With DFT (r2SCAN), we obtain for tetragonal NaSr2LaTi4O12 (P-42m) a V/N of 11.7 Å^3/atom.
Calculations on LaZnGaAl2 (I-4m2) with DFT (r2SCAN) yield a V/N of 20.4 Å^3/atom.
Calculations on tetragonal Ti3PdZn4 (P4/mmm) with DFT (r2SCAN) yield a V/N of 15.0 Å^3/atom.
Calculations on cubic Cr4RuPt (F-43m) with DFT (r2SCAN) yield a V/N of 12.3 Å^3/atom.
In experiments on CaCd2Sb2 (P-3m1), the volume is 28.44 Å³/atom (diffraction). With r²SCAN+rVV10, we obtain for trigonal CaCd2Sb2 (P-3m1) a V/N of 28.4 Å^3/atom.
Calculations on C10H26Co3N4O20P4 (P-1) with r²SCAN+U+rVV10 yield a V/N of 8.7 Å^3/atom.
As measured, SiO2 (P3221) has a volume of 12.57 Å³/atom (diffraction). With DFT (r2SCAN), we obtain for monoclinic silicon(IV) oxide (SiO2) (C2/c) a V/N of 14.4 Å^3/atom.
With r²SCAN+U, we obtain for orthorhombic CeNb2VO8 (Cmmm) a V/N of 12.5 Å^3/atom.
With r²SCAN+U+rVV10, we obtain for monoclinic CsFeInCl6 (C2) a V/N of 31.5 Å^3/atom.
Calculations on IrTe6Cl3 (R-3c) with r²SCAN+rVV10 yield a V/N of 29.1 Å^3/atom.
Calculations on monoclinic CsTlAgBr3 (P21/m) with r²SCAN+rVV10 yield a V/N of 37.5 Å^3/atom.
Calculations on monoclinic EuCmZrVO6 (Cm) with r²SCAN+U yield a V/N of 12.8 Å^3/atom.
Calculations on monoclinic Tl3MnPu2Te6 (C2/m) with r²SCAN+rVV10 yield a V/N of 33.2 Å^3/atom.
As measured, InTaO4 (P2/c) has a volume of 11.98 Å³/atom (diffraction). With DFT (r2SCAN), we obtain for monoclinic indium orthotantalate (InTaO4) (C2/m) a V/N of 14.2 Å^3/atom.
With DFT (r2SCAN), we obtain for orthorhombic Y2Zn5Ga3 (Ibam) a V/N of 17.8 Å^3/atom.
With DFT (r2SCAN), we obtain for HfPd2Au (P4/mmm) a V/N of 16.9 Å^3/atom.